DFT results

## half-Heusler BiRhTi
PET-OMat-S (machine-learned potential) results
volume: 20.7 Å³ per atom

## SrCaSn (Pnma)
hybrid DFT (HSE06) results
volume: 35.3 Å³ per atom
experiment: volume = 35.12 Å³/atom (diffraction)